First-principles data

We ran mBEEF on tetragonal ZnTaNi₂ [No. 123] (remark: doubtful) and found that its ⟨vF⟩ is 4.197 10⁵ m/s.
When Nb2Sn3S10 [C2/m] is calculated with PET-OMat-S+D3(BJ) (machine-learned potential), the ΔHf is -0.71 eV per atom.
When cubic GaSb (gallium antimonide) [No. 216] (at the lattice parameters of InSb) is calculated with PBEsol, the bulk modulus B0 is 19 GPa. In the lab, unstrained GaSb (zincblende, F-43m) shows a bulk modulus of 56 GPa.
We ran r2SCAN on β-MoSi2 [P6222] (+3% uniaxial strain along [0001]) and found that its cell volume per atom is 13.5 Å³ per atom. Experimentally, unstrained MoSi2 (I4/mmm) has a volume of 13.42 Å³/atom (diffraction).
When rhombohedral TaSe₂ (tantalum diselenide) [No. 166] is calculated with rVV10, the bulk modulus B0 is 42 GPa. As measured, TaSe2 (phase not stated) has a bulk modulus of 44 GPa.
We ran SevenNet-l3i5 (machine-learned potential) on monoclinic NbAu₆Ag [No. 12] and found that its Hill shear modulus is 16.11 GPa, its isotropic Young's modulus in the Voigt–Reuss–Hill (VRH) scheme is 46.55 GPa, its Poisson's ratio (Voigt–Reuss–Hill average) is 0.445, its speed of sound (longitudinal, polycrystalline) is 3.184 km s⁻¹, its S-wave velocity of the polycrystalline material is 1.004 km s⁻¹ and its Debye temperature ΘD from the average sound velocity is 130.0 K.
We ran Stillinger-Weber (force field) on rhombohedral HgZn₆S₇ [No. 160] and found that its bulk modulus B0 is 77 GPa.
We ran HSE06 on orthorhombic Sr₂TaNO₃ [No. 71] (8 GPa) (remark: doubtful) and found that its electron effective mass is 0.27 m_0.
We ran HSE06 on monoclinic Mn₅Fe [No. 8] (ε_biax = -0.8% in the (100) plane) and found that its D(E) averaged from about 0.2 eV below to about 0.2 eV above EF is 0.506 states/eV per atom, its elastic strain energy is 1.940 meV/atom and its avg. in-plane stress (+ = tension) is -3.939 GPa.
We ran MS2 on Sn3As4 [P-43m] (at 3 GPa) and found that its electron effective mass is 0.25 m_0.
When monoclinic Al₅N₃As₂ [No. 5] is calculated with r2SCAN, the crystal density is 3.798 g/cm^3, the mean nearest-neighbour (NN) spacing is 2.020 angstrom, the length of lattice vector a is 10.71 angstrom, the b is 4.866 angstrom, the c-axis lattice parameter is 7.642 angstrom and the lattice angle β of the conventional cell is 134.1 °.
We ran HSE06 on rhombohedral Co₂CrGaO₆ [No. 146] and found that its maximum local spin moment is 2.822 μB and its median ħω of optical transitions is 4.645 eV.